Simulation summary

crystal & space group & expt. & theory & static dielectric constant \\
\hline
CoTiO3 & R-3, #148 & static permittivity 18.96 (powder, 0 K, capacitance at 1 kHz) & r2SCAN+U, with HSE06's ε∞ & 19.7 \\
alpha-Li3BO3 & - & static permittivity 5 (ceramic, approximate value, microwave frequency) & RPBE & 7.8 \\
LiBa4Ta3O12 & P6_3mc, #186 & LiBa4Ta3O12 (8H): static permittivity 28 (polycrystal, 298 K) & revPBE & 62.5 \\
LiAl(PO4)(OH) & P-1, #2 & - & r2SCAN+rVV10 & 6.8 \\